Computed values

We ran PET-OMAD-S (machine-learned potential) on alpha-gallium phosphate and found that its average volume per atom is 13 Å³ per atom. In the lab, GaPO4 (P3121) shows a volume of 12.74 Å³/atom (293 K, diffraction).

We ran DFT (PBE) on tetragonal HfZrAs3Se (P4mm, No. 99) (+3% isotropic strain within the (110) plane) and found that its average volume per atom is 20 Å³ per atom.